Calculated properties

Crystal  Symmetry  System  Method  Remark  Result  expt.
alpha-MoSi2  I4/mmm  -  DFT-PBEsol  -  V/N 13 Å³ per atom  volume = 13.42 Å³/atom (diffraction)
BaYCu2O5  P4/mmm, no. 123  -2.25% biaxial strain in the (001) plane  DFT-PBEsol  -  density of states within about 0.2 eV of the Fermi energy 0.473 states/eV per atom  -
HfW3C2  P6_3/mmc, no. 194  -  DFT-PBEsol  -  ΔHf 0.1 eV atom⁻¹  -
Zr3Ta2Nb2N7  R3m, no. 160  on the lattice of Ti3Ta2Nb2N7  DFT-PBE  -  computed VBM–CBM gap 0.0 eV  -
CoS2  Pa-3, no. 205  -  MACE-MPA-0 (machine-learned potential)  -  V/N 14 Å³ per atom  volume = 14.16 Å³/atom (295 K, diffraction)
In3AlO6  R3, no. 146  -  DFT-PBEsol  -  mh* (harmonic average over directions) 2.850 m_0  -
TaReS4  P-6m2, no. 187  -  DFT (LDA)  -  magnetic moment 0.0 μB per atom  -
Sr2PbZrO6  Fm-3m, no. 225  -  hybrid DFT (HSE06)  -  computed VBM–CBM gap 4.2 eV  -
Sb2Pb2O7  Fd-3m  -  DFT-PBE  doubtful: the cells may differ in a second way, such as a distortion that only some of them made, so their differences needn't come from the stated change  density of states within about 0.4 eV of the Fermi energy 0.255 states/eV per atom  -
NaTiSi2O6  C2/c  -  DFT-PBE  -  distance from titanium to the closest atom in its first coordination shell 1.994 angstrom; largest Ti–ligand distance in the first coordination shell 2.128 angstrom  -
ZrTiS4  R-3m, no. 166  -  DFT (r2SCAN)  -  V/N 18 Å³ per atom  -
M'-LuTaO4  P2/c  +1% biaxial strain in the (001) plane  DFT-PBEsol  -  V/N 12 Å³ per atom  unstrained LuTaO4 (P2/c): volume = 11.92 Å³/atom (diffraction)
V11FeB8  P2/m, no. 10  -  DFT-PBE  -  V/N 10 Å³ per atom  -
GeSi6  R3m, no. 160  +1% biaxial strain in the (0001) plane  GFN1-xTB (tight binding)  -  computed VBM–CBM gap 0.4 eV  -
MoReSe4  Cm, no. 8  on the lattice of MoReTe4  PBE+D3(BJ)  -  density of states within about 0.2 eV of the Fermi energy 0.524 states/eV per atom  -
GaAlN2  P3m1, no. 156  P3m1 order with 17% unlike pairs  revPBE+D3(BJ)  doubtful: it includes the strain energy of another functional's geometry  total energy minus that of the P3m1 configuration in which 33% of pairs are unlike -1.124 meV/atom  -
2H-CuAlO2  P63/mmc  at 15 GPa  DFT-PBEsol  -  minimum optical phonon frequency ω_min at the Γ point (imaginary modes negative) 62.10 cm⁻¹; relative permittivity εr (electronic contribution, averaged over directions) 5.857  CuAlO2 (R-3m) at ambient pressure: electronic permittivity = 3.6 (single crystal, along c, refractive index from interference fringes)
FePtNi6  Fm-3m  +1% biaxial strain in the (111) plane  MACE-MPA-0 (machine-learned potential)  -  total energy per atom referenced to zero strain 3.049 meV/atom; direction-averaged in-plane stress σip (positive for tension) 4.041 GPa  -
MoNiSi  F-43m, no. 216  on the lattice of MoIrSi  DFT-PBEsol  -  average distance from each atom to its closest neighbor 2.513 angstrom; mean Ni-site bond distance (CN = 8) 2.513 angstrom  -
Li2TlPb  Fm-3m, no. 225  -  DFT-PBEsol  -  longitudinal sound velocity vl (polycrystalline) 2.486 km/s; vt (polycrystal) 1.268 km/s; Debye temperature from elastic constants 153.6 K  -
cubic double perovskite Ba2FeMoO6  -  -  DFT (r2SCAN)  -  ΔHf -2.6 eV atom⁻¹  -
HfLiTeSe  R3m, no. 160  at 8 GPa  DFT-PBEsol  -  V/N 19 Å³ per atom  -
TiNiSi2  P4/mmm, no. 123  -  DFT-PBE  -  density of states within about 0.2 eV of the Fermi energy 0.491 states/eV per atom  -
ZnGeN2  R3m  -  hybrid DFT (HSE06)  -  computed VBM–CBM gap 0.3 eV  ZnGeN2 (Pna21): band gap = 3.2 eV (powder, diffuse reflectance at room temperature)